First-principles data

DD-RSH-CAM with spin-orbit coupling predicts that Al$_3$N$_5$Sr$_3$ (#2) has a calculated excess of the least direct gap over the band gap by DD-RSH-CAM of 0.20 eV. r²SCAN+rVV10, against HSE06's band edges gives a Ni interstitial defect (Ni$_{\mathrm{i}}$) in ordered Hg$_{0.25}$Cd$_{0.75}$S (#215) a defect's donor level, below the conduction-band bottom of 0.28 eV and a defect's deepest level, from the nearer band edge of 0.78 eV. DFT (r2SCAN) predicts that a (310)-oriented surface of CTiV (#122) has a surface energy of 2.69 J/m2. a hybrid's calculation of manganese's light (HSE06 ΔSCF on r²SCAN+U's structure, scaled to measurement) predicts that Cd$_2$Cl$_6$Pb (#162) has an energy of Mn²⁺'s emission of 1.996 eV. band alignment (HSE06, as a correction to r²SCAN+rVV10) predicts that the (011) surface of CuAlTeS (I212121) (against: CdTe) (remark: from the mean of two faces 0.6 eV apart) has a barrier for electrons from CdTe by HSE06 at the most stable face of 0.15 eV, a barrier for holes from CdTe by HSE06 at the most stable face of 0.05 eV and a limiting barrier from CdTe by HSE06 of 0.05 eV. r²SCAN+rVV10 gives Ba3Sr4O7 (Immm) a density of 5.54 g/cm³, an energy above competing phases of 36 meV/atom and a cohesive energy of 5.37 eV/atom. DFT (r2SCAN) gives PdSi$_{16}$Zr$_{15}$ (#5) a net magnetic moment of 0.00 μB/atom. DFT (r2SCAN) predicts that a (110)-oriented surface of AlPmSi (#109) has a surface energy of 1.22 J/m2. DFT (r2SCAN) predicts that the (10-10) surface of Sc3Mo2Si3 (P63/mcm) has a work function of 3.22 eV. DFT (r2SCAN) gives Sr4Cr3O9 (P3) (remark: the magnetic order is undecided) a net magnetic moment of 0.04 μB/atom. r²SCAN+rVV10 gives a (021)-oriented surface of Ba$_4$I$_3$In (#13) a work function of 2.10 eV. DFT (r2SCAN) gives CeNOsP (#129) a volume of 16.5 Å³/atom. r²SCAN+U, scaled to measurement predicts that thallium magnesium chloride (#62) has an energy of Mn²⁺'s emission from r2SCAN+U of 2.10 eV. r²SCAN+rVV10 predicts that a (121)-oriented surface of olivine-type LiO$_4$ScSi has a surface energy of 1.44 J/m2. DFT-PBEsol gives the (0001) surface of ZrTc2 (P63/mmc) a work function of 3.18 eV. RPBE predicts that a (110)-oriented surface of Au$_2$GaZr (#225) (slab: large) has an adsorption energy of CO by RPBE of -1.24 eV. DD-RSH-CAM with spin-orbit coupling gives carlinite (thallous sulfide) a calculated excess of the least direct gap over the band gap by DD-RSH-CAM of 0.14 eV. DFT (r2SCAN) gives Hg2Cd2ZnTe5 (C2) a formation energy of -0.41 eV/atom. DFT (r2SCAN) predicts that a (0001)-oriented surface of CaO$_6$Ru$_2$ (#162) (remark: may be polar) has a surface energy of 1.16 J/m2. DFT (r2SCAN) gives BiNi$_{15}$Si$_{24}$ (#156) a volume of 13.4 Å³/atom. DFT (r2SCAN) gives B$_2$Mn$_3$ (#127) (remark: another defect is cheaper) an energy of the cheapest swap of two unlike atoms of 3.87 eV. DFT (r2SCAN) predicts that a (110)-oriented surface of half-Heusler LiMgSb (#216) has an ionization energy of 4.60 eV. DFT (r2SCAN) gives BaSrInNbO6 (F-43m) a bulk modulus of 159 GPa. DFT (r2SCAN) predicts that Li$_{32}$O$_{64}$Ta$_{31}$W (#8) has a density of 9.63 g/cm³, an energy above competing phases of 26 meV/atom and a cohesive energy of 6.36 eV/atom.